First-principles data

- TiBe₂O₄ (R3̄, #148): HSE06 volume 9.8 Å³/atom
- PbNi₂Sc₂ (P4/mbm, #127): r2SCAN volume 17.4 Å³/atom
- Cs3Hg4F13 (I4/mmm): r2SCAN volume 17.5 Å³/atom
- Fe₄NbSi₂ (P4₂/mnm, #136): r2SCAN volume 12.7 Å³/atom
- CrMnMgSe₃ (Cm, #8): r²SCAN+rVV10 volume 19.8 Å³/atom
- Hf3Te2S2Cl4 (P2): HSEsol volume 28.4 Å³/atom
- TaRbF₆ (R3̄, #148): r2SCAN volume 16.2 Å³/atom
- CaSi₅P₅F₂ (P3̄m1, #164): r²SCAN+rVV10 volume 18.9 Å³/atom
- Pt₂RhMn₂ (I4/mmm, #139): r2SCAN volume 14.4 Å³/atom
- B2 InYb: r2SCAN volume 26.8 Å³/atom [lab value: volume = 27.60 Å³/atom (diffraction)]
- Be₃Rh (P6₃/mmc, #194): PBE volume 9.4 Å³/atom
- Be₂Zr₃C₃ (R3m, #160): r2SCAN volume 11.1 Å³/atom
- Rb3SbS4 (Cmc21): r2SCAN volume 33.1 Å³/atom [lab value: Rb3SbS4 (Pnma): volume = 32.73 Å³/atom (diffraction)]
- ErBrCl₂ (C2, #5): vdW-DF3-opt2 volume 29.2 Å³/atom
- RbAuTe (Cmcm): PBE volume 41.5 Å³/atom [lab value: RbAuTe (P63/mmc): volume = 32.81 Å³/atom (diffraction)]
- CdCa₂Na (Fm3̄m, #225): r2SCAN volume 31.6 Å³/atom
- Pr2Co2Al (C2/c): PBE volume 20.4 Å³/atom [lab value: volume = 20.27 Å³/atom (diffraction)]
- AuLaTe (P6₃/mmc, #194): PBE volume 28.4 Å³/atom
- SnAg₂Te₃ (P3̄m1, #164): r²SCAN+rVV10 volume 26.2 Å³/atom
- ZnBaAsH (P4/nmm, #129): PBE volume 21.6 Å³/atom
- Sb₂O₃ (C2, #5), treated as non-magnetic: r²SCAN+rVV10 volume 21.4 Å³/atom [lab value: Sb2O3 (Fd-3m): volume = 17.17 Å³/atom (diffraction)]
- MgMoO4 (F-43m): HSE06 volume 25.7 Å³/atom [lab value: MgMoO4 (C2/m): volume = 13.23 Å³/atom (293 K, diffraction)]
- VK₂AsO₅ (P2₁/m, #11): r2SCAN volume 16.7 Å³/atom
- RhUGe (Pnma, #62): r2SCAN volume 19.0 Å³/atom
- AlAg₂Sc (Fm3̄m, #225): r2SCAN volume 17.6 Å³/atom [lab value: volume = 17.68 Å³/atom (diffraction)]
- GaCo₂Y₆ (Immm, #71): r2SCAN volume 24.9 Å³/atom
- Fe₂O₃ (P3m1, #156): r²SCAN+U volume 11.1 Å³/atom [lab value: Fe2O3 (R-3c): volume = 10.06 Å³/atom (diffraction)]
- ScMnPd2 (Fm-3m): r2SCAN volume 16.4 Å³/atom
- SnNi₅SrP₂ (Cmcm, #63): r2SCAN volume 14.9 Å³/atom
- Mn₂Sr₄O₇ (C2/m, #12): r2SCAN volume 13.9 Å³/atom
- Ta4Re2GeB (P4/mmm): r2SCAN volume 15.4 Å³/atom
- Pt₄LaSi (P6/mmm, #191): r2SCAN volume 18.2 Å³/atom